Computed values

Nb₂O₅ [P2₁/m, monoclinic], uniaxially strained by +2.4% along [100], zero transverse strain
functional: HSE06@PBE
theoretical smallest direct gap: 4.752 eV
lab value: unstrained Nb2O5 (orthorhombic T-phase, Pbam): band gap 3.42 eV (powder, UV-vis spectroscopy)

ordered Ba₀.₅Ca₀.₅WO₄ [I4̄, tetragonal], at 15 GPa
functional: LDA
theoretical smallest direct gap: 4.078 eV

ZrSe₂ [P4₂/nmc, tetragonal]
functional: PBEsol
theoretical smallest direct gap: 0.453 eV
lab value: ZrSe2 (P-3m1): smallest direct gap 1.61 eV

KLaSn₂O₆ [P4/mmm, tetragonal], (100) in-plane biaxial strain of +0.8%
functional: PBEsol
theoretical smallest direct gap: 1.862 eV

SnGe2N4 [Pm], -2.25% uniaxial strain along [100]
functional: PBE
theoretical smallest direct gap: 0.912 eV

Ga₂AlAs₃ [P3m1, trigonal], (0001) in-plane biaxial strain of +0.8%
functional: HSE06
theoretical smallest direct gap: 1.435 eV

La₂ScAlO₆ [P4/mmm, tetragonal], at 3 GPa
functional: PBEsol
theoretical smallest direct gap: 2.818 eV

Sb₂Se₂Te [R3m, rhombohedral], +2% biaxial strain in (0001), no Poisson relaxation
functional: HSE06
remark: doubtful: the step to a band edge, which was taken from another method's bands, may not hold here
theoretical smallest direct gap: 0.295 eV

PbCl2 [Fm-3m]
functional: LDA
theoretical smallest direct gap: 3.554 eV
lab value: PbCl2 (orthorhombic, Pnma): band gap 4.88 eV (298 K)

BaPbTi₂O₆ [Pmm2, orthorhombic], lattice parameters set to BaPbZr₂O₆ values
functional: r2SCAN+rVV10
theoretical smallest direct gap: 2.917 eV

LaYGa₂O₆ [R32, rhombohedral]
functional: PBEsol
theoretical smallest direct gap: 3.356 eV

ordered In₄Ge₀.₅Si₀.₅O₈ [P1̄, triclinic], at 4 GPa
functional: HSE06@PBE
theoretical smallest direct gap: 2.870 eV

monoclinic ZrO₂
functional: PBE
theoretical smallest direct gap: 3.720 eV
lab value: smallest direct gap 5.3 eV (monoclinic, electron energy loss spectroscopy)

GaAl₂N₃ [P3m1, trigonal], (0001) in-plane biaxial strain of -0.5%
functional: PBE+D3
theoretical smallest direct gap: 2.833 eV
lab value: GaAl2N3 (alloy, P63mc): band gap 4.87 eV (film, optical transmittance and reflectance)

TiPtSi [F-43m]
functional: PBE0
theoretical smallest direct gap: 3.341 eV

zinc-blende AlAs [F-43m]
functional: WC
theoretical smallest direct gap: 1.858 eV
lab value: smallest direct gap 3.02 eV (at room temperature)